Simulation summary

CuGaW2O8 (space group P2), +2.25% shear strain between [001] and [010] / LDA+U / calculated band gap 0.9 eV
ordered Ba0.5Sr0.25Ca0.25TiO3 (space group I4/mmm), +2% biaxial strain in the (110) plane / PET-OMat-S (machine-learned potential) / energy relative to the unstrained cell 8.880 meV/atom / mean in-plane stress, positive in tension 5.473 GPa
HfZrO4 (space group P-421m) / r2SCAN / hole mass (harmonic mean over directions) 1.939 m_e
CaFeOS (space group Cmc21), at 2 GPa / revTPSS / magnetic moment 0.0 μB per atom
ZrPtSSe3 (space group P3m1) / PET-OMAD-S (machine-learned potential) (remark: doubtful: it includes the strain energy of another functional's geometry) / formation energy -0.9 eV per atom
CdBeSeTe (space group P3m1) / PBE / volume 26 Å³ per atom
TiO2 (space group Pbcn), on the lattice of SnO2 / LDA / calculated smallest direct gap 2.171 eV; vs measured: unstrained TiO2 (anatase, I41/amd): smallest direct gap 3.5 eV
Ca2WN2 (space group C2/m), +1.5% biaxial strain in the (100) plane / PBE / longest distance from Ca to its first shell of neighbours 2.717 Å / strain normal to the (100) plane -0.498 %
Ruddlesden-Popper Sr2HfO4 (space group I4/mmm) / PBEsol / hole mass (harmonic mean over directions) 1.456 m_e
La2YLuO6 (space group P3m1) / SevenNet-0 (machine-learned potential) / volume 15 Å³ per atom
Pd2GeSi (space group C222) / PBEsol / volume 15 Å³ per atom
La2LuAlO6 (space group C2/m), -2.4% uniaxial strain along [010] / PBEsol / hole mass (harmonic mean over directions) 1.264 m_e / energy relative to the unstrained cell 5.270 meV/atom / uniaxial stress, positive in tension -5.449 GPa
TiVO4 (space group Pmn21) / PBE / lattice constant a 2.912 Å / lattice constant b 9.289 Å / lattice constant c 4.633 Å / density 4.313 g/cm³ / mean distance to the nearest neighbour 1.916 Å
rock-salt MgS (space group Fm-3m), at 5 GPa / PBEsol (remark: without LO-TO splitting) / highest zone-center phonon 296 cm⁻¹; vs measured: MgS (Fm-3m) at ambient pressure: highest zone-centre phonon 240 cm⁻¹ (infrared spectroscopy)
Rb2TeBrF6 (space group Fm-3m) / WC (remark: doubtful: it includes the strain energy of another functional's geometry) / formation energy -2.1 eV per atom
Pb2HfRuO6 (space group P4/mmm) / SevenNet-0 (machine-learned potential) / formation energy -1.7 eV per atom